Calculations on Mg2AsCl [P3m1] (+2.4% biaxial strain in the (0001) plane, other dimensions held) with PBEsol yield a lowest optical phonon at the zone centre (negative if imaginary) of 60.37 cm⁻¹. With PBE, we obtain for ordered ZnS₀.₅Se₀.₅ [P3m1] (+2% uniaxial strain along [11-20], other dimensions held) a lowest optical phonon at the zone centre (negative if imaginary) of 63.69 cm⁻¹. With PBE+D3, we obtain for SrMg₂CO [P3m1] a lowest optical phonon at the zone centre (negative if imaginary) of 132.6 cm⁻¹. With r²SCAN, we obtain for rutile hafnium oxide a lowest optical phonon at the zone centre (negative if imaginary) of 96.40 cm⁻¹. Calculations on B₄As₃Sb [Cm] with PBEsol yield a lowest optical phonon at the zone centre (negative if imaginary) of 114.3 cm⁻¹. With PBE+D3, we obtain for a 2D form of gallium(II) sulfide (GaS) a lowest optical phonon at the zone centre (negative if imaginary) of 68.96 cm⁻¹. With PET-OMat-S (machine-learned potential), we obtain for Au₄NBr [P4̄3m] a lowest optical phonon at the zone centre (negative if imaginary) of 23.89 cm⁻¹. Calculations on Si2N2O [Cmc21] (+2% biaxial strain in the (100) plane, other dimensions held) with PBEsol yield a lowest optical phonon at the zone centre (negative if imaginary) of 157.0 cm⁻¹, a mean electronic relative permittivity of 3.388 and a long-wavelength refractive index (mean over directions) of 1.841. In the lab, unstrained Si2N2O (Cmc21) shows a refractive index of 1.74 (at 589 nm, least principal value). With PBE+D3(BJ), we obtain for 1T-tin diselenide [P3̄m1] (+2.4% biaxial strain in the (0001) plane) a lowest optical phonon at the zone centre (negative if imaginary) of 128.4 cm⁻¹. With PET-OMAD-S (machine-learned potential), we obtain for ordered Ga₂Se₁.₅Te₁.₅ [C2] a lowest optical phonon at the zone centre (negative if imaginary) of 41.77 cm⁻¹. Calculations on ilmenite-type lithium tantalate with PBE yield a lowest optical phonon at the zone centre (negative if imaginary) of 111.0 cm⁻¹. Calculations on Ba₂ZrSnO₆ [Fm3̄m] with PBEsol (remark: doubtful) yield a lowest optical phonon at the zone centre (negative if imaginary) of 17.61 cm⁻¹. With r²SCAN, we obtain for cesium hexafluorosilicate (Cs₂SiF₆) [Fm3̄m] (on the lattice of Tl2SiF6) a lowest optical phonon at the zone centre (negative if imaginary) of 90.76 cm⁻¹, a mean electronic relative permittivity of 2.131, a long-wavelength refractive index (mean over directions) of 1.460 and a birefringence (extraordinary less ordinary index) of 0.000. When unstrained Cs2SiF6 (Fm-3m) is measured, the refractive index is 1.38 (at 589.3 nm). Calculations on ordered CdSe₀.₅Te₀.₅ [R3m] (-3% biaxial strain in the (0001) plane) with PBEsol yield a lowest optical phonon at the zone centre (negative if imaginary) of 27.29 cm⁻¹. With r²SCAN, we obtain for Ti2SiGe [P2/m] (-3.6% uniaxial strain along [100]) a lowest optical phonon at the zone centre (negative if imaginary) of 104.0 cm⁻¹. With PBE, we obtain for Au3NbSe4 [P-43m] a lowest optical phonon at the zone centre (negative if imaginary) of 31.64 cm⁻¹. With MACE-MPA-0 (machine-learned potential), we obtain for TiCoCuAl [Pmmm] a lowest optical phonon at the zone centre (negative if imaginary) of 115.0 cm⁻¹. With PBEsol, we obtain for B20 CoSi [P213] a lowest optical phonon at the zone centre (negative if imaginary) of 202.7 cm⁻¹. Calculations on tetragonal silver iodide with SevenNet-0+D3(BJ) (machine-learned potential) yield a lowest optical phonon at the zone centre (negative if imaginary) of 25.54 cm⁻¹. Calculations on MgCoO₂ [R3m] with rigid-ion Morse (force field) (remark: not the ground state) yield a lowest optical phonon at the zone centre (negative if imaginary) of 72.06 cm⁻¹. With MACE-MPA-0 (machine-learned potential), we obtain for ordered Hf₀.₇₅Zr₀.₂₅N [Cmmm] a lowest optical phonon at the zone centre (negative if imaginary) of 82.20 cm⁻¹. With PET-OMat-S (machine-learned potential), we obtain for TiWIr₃Ni₃ [Pmm2] a lowest optical phonon at the zone centre (negative if imaginary) of 95.32 cm⁻¹. With PBEsol, we obtain for GaAlAsSb [R3m] (-2% uniaxial strain along [0001]) a lowest optical phonon at the zone centre (negative if imaginary) of 49.18 cm⁻¹. Calculations on GaInPSb [Pmm2] with PBE yield a lowest optical phonon at the zone centre (negative if imaginary) of 55.61 cm⁻¹. With PET-OMat-S (machine-learned potential), we obtain for ordered Hg₀.₅Zn₀.₅Te [P3m1] (+1.5% uniaxial strain along [0001]) a lowest optical phonon at the zone centre (negative if imaginary) of 29.38 cm⁻¹. With MACE-MPA-0 (machine-learned potential), we obtain for SrMnOsO₄ [I4mm] a lowest optical phonon at the zone centre (negative if imaginary) of -174.4 cm⁻¹. With SevenNet-0 (machine-learned potential), we obtain for La2YAlO6 [C2/m] a lowest optical phonon at the zone centre (negative if imaginary) of 76.33 cm⁻¹. Calculations on B₂AlP₂As [P3m1] with PBE yield a lowest optical phonon at the zone centre (negative if imaginary) of 102.7 cm⁻¹ and a mean electronic relative permittivity of 10.15. With PBE, we obtain for rhombohedral BaTiO3 [R3m] (+2% uniaxial strain along [0001]) a lowest optical phonon at the zone centre (negative if imaginary) of 146.3 cm⁻¹, a mean electronic relative permittivity of 5.340, a long-wavelength refractive index (mean over directions) of 2.311 and a birefringence (extraordinary less ordinary index) of -0.158. In experiments on unstrained BaTiO3 (P4mm), the electronic permittivity is 5.76 (square of refractive index), the refractive index is 2.365 (at 546 nm) and the size of the birefringence is 0.097 (single crystal, at 450 nm). With SevenNet-0 (machine-learned potential), we obtain for Ga₃PAs₂ [P3m1] (+0.75% biaxial strain in the (0001) plane) a lowest optical phonon at the zone centre (negative if imaginary) of 58.90 cm⁻¹. Calculations on ordered Sn₀.₅Ge₀.₅C₇ [P4̄m2] with PBE yield a lowest optical phonon at the zone centre (negative if imaginary) of 219.0 cm⁻¹ and a mean electronic relative permittivity of 7.128. With PET-OMAD-S+D3(BJ) (machine-learned potential), we obtain for ordered Hf₀.₅Zr₀.₅Se₂ [P3̄m1] a lowest optical phonon at the zone centre (negative if imaginary) of 35.68 cm⁻¹.